compound  space group  system  method  remark  result  measured
B2 Mn1 O6 V1  R-3  [11-20], [1-100] shear strain component = +3.38%  vdW-DF-C09  -  density of electronic states g(E) within roughly 0.2 eV on either side of the Fermi level 0.426 states/eV per atom; spin polarization around the Fermi energy 100 %; maximum atom-resolved spin moment 4.058 μ_B; strain energy E$_s$ 3.187 meV per atom; shear stress 3.457 GPa  -
PdAuSn8  C222  -  WC  doubtful  density of electronic states g(E) within roughly 0.2 eV on either side of the Fermi level 0.414 states/eV per atom  -
MnFe3B4  Pm  -2% biaxial strain in the (001) plane  PBE  -  density of electronic states g(E) within roughly 0.2 eV on either side of the Fermi level 0.606 states/eV per atom; spin polarization around the Fermi energy -68.45 %; maximum atom-resolved spin moment 1.659 μ_B  -
Bi1 Sb1 Se1 Zn1  P4/nmm  3 GPa  r²SCAN  -  density of electronic states g(E) within roughly 0.2 eV on either side of the Fermi level 0.221 states/eV per atom  -
V6CN2  P312  -  vdW-DF-cx  -  density of electronic states g(E) within roughly 0.2 eV on either side of the Fermi level 0.500 states/eV per atom  -
Fe1 Mn1 Ni6  P4/mmm  ε$_{biax}$ = +1% in the (001) plane  PBE  -  density of electronic states g(E) within roughly 0.2 eV on either side of the Fermi level 0.718 states/eV per atom; spin polarization around the Fermi energy -36.02 %; maximum atom-resolved spin moment 3.216 μ_B; strain energy E$_s$ 1.706 meV per atom; average in-plane stress (tensile positive) 2.377 GPa  -
Au4 Cr1  I4/m  -0.5% [100] uniaxial strain  PBE  -  density of electronic states g(E) within roughly 0.2 eV on either side of the Fermi level 0.494 states/eV per atom; spin polarization around the Fermi energy 27.99 %; maximum atom-resolved spin moment 3.561 μ_B; strain energy E$_s$ 0.108 meV per atom; longitudinal stress in uniaxial tension (+) or compression (−) -0.338 GPa  unstrained Au4 Cr1 (Au4X structure, I4/m): ordered moment 3.2 μB (for Cr, literature magnetic measurement)
Cd1 Cu3 Ni1 Se4  P-43m  -  PBE  doubtful  density of electronic states g(E) within roughly 0.2 eV on either side of the Fermi level 0.773 states/eV per atom  -
B1 N2 Sb1  P3m1  -  PBEsol  -  density of electronic states g(E) within roughly 0.2 eV on either side of the Fermi level 0.231 states/eV per atom; average v$_F$ 4.482 10⁵ m/s  -
Hg1 Sn1 Zn2  F-43m  -  PBE  -  density of electronic states g(E) within roughly 0.2 eV on either side of the Fermi level 0.436 states/eV per atom; average v$_F$ 10.80 10⁵ m/s  -
La3 Si2  P4/mbm  4 GPa  LDA  -  density of electronic states g(E) within roughly 0.2 eV on either side of the Fermi level 1.100 states/eV per atom  -
Al1 Mo1 Ru2  Fm-3m  -  PBEsol  -  density of electronic states g(E) within roughly 0.2 eV on either side of the Fermi level 0.907 states/eV per atom; average v$_F$ 2.546 10⁵ m/s; G$_{Hill}$ 96.28 GPa; polycrystalline Young's modulus (Hill) 257.8 GPa; elastic constant C$_{11}$ 359.3 GPa; elastic constant C$_{12}$ 219.6 GPa  -
Hf2 N5 Nb3  R-3m  10 GPa  r²SCAN  -  density of electronic states g(E) within roughly 0.2 eV on either side of the Fermi level 0.372 states/eV per atom  -
Hf4 Sn1 Zn1  C2/m  -  revPBE  -  density of electronic states g(E) within roughly 0.2 eV on either side of the Fermi level 0.457 states/eV per atom  -
HfTi5C2N2  C2  -  PBEsol  -  density of electronic states g(E) within roughly 0.2 eV on either side of the Fermi level 0.747 states/eV per atom  -
Mo3N2  R3m  -  LDA  -  density of electronic states g(E) within roughly 0.2 eV on either side of the Fermi level 0.537 states/eV per atom  -
Hf2 Se6 Ti1  R-3  uniaxial [11-20] strain of +2.4%, laterally clamped  PBE+D3(BJ)  doubtful  density of electronic states g(E) within roughly 0.2 eV on either side of the Fermi level 0.117 states/eV per atom  -
CoNiSi2  P21  -1% uniaxial strain along [100]  PBEsol  -  density of electronic states g(E) within roughly 0.2 eV on either side of the Fermi level 0.399 states/eV per atom; strain energy E$_s$ 0.865 meV per atom; longitudinal stress in uniaxial tension (+) or compression (−) -2.526 GPa  -
Re1 S2 Te2 V1  P-6m2  -  PBEsol  -  density of electronic states g(E) within roughly 0.2 eV on either side of the Fermi level 0.662 states/eV per atom; spin polarization around the Fermi energy -23.39 %; maximum atom-resolved spin moment 0.950 μ_B  -
In2PbP2  Cmcm  +0.8% uniaxial strain along [100]  PBEsol  doubtful: the k-mesh, or the interpolation on it, may be too coarse  density of electronic states g(E) within roughly 0.2 eV on either side of the Fermi level 0.307 states/eV per atom  -
GeMoCSn  Pmm2  -  LDA  -  density of electronic states g(E) within roughly 0.2 eV on either side of the Fermi level 0.501 states/eV per atom; average v$_F$ 4.494 10⁵ m/s  -
Pt1 Si4 Ti3  Pm  (001) in-plane biaxial strain of +3%, no out-of-plane cell relaxation  PBEsol  -  density of electronic states g(E) within roughly 0.2 eV on either side of the Fermi level 0.687 states/eV per atom; strain energy E$_s$ 27.50 meV per atom; average in-plane stress (tensile positive) 9.638 GPa  -
ordered W$_{0.5}$Mo$_{0.5}$O$_3$  P4/mmm  -  LDA  -  density of electronic states g(E) within roughly 0.2 eV on either side of the Fermi level 0.081 states/eV per atom  -
TiTaAl6  Cmmm  -  PBEsol  -  density of electronic states g(E) within roughly 0.2 eV on either side of the Fermi level 0.294 states/eV per atom  -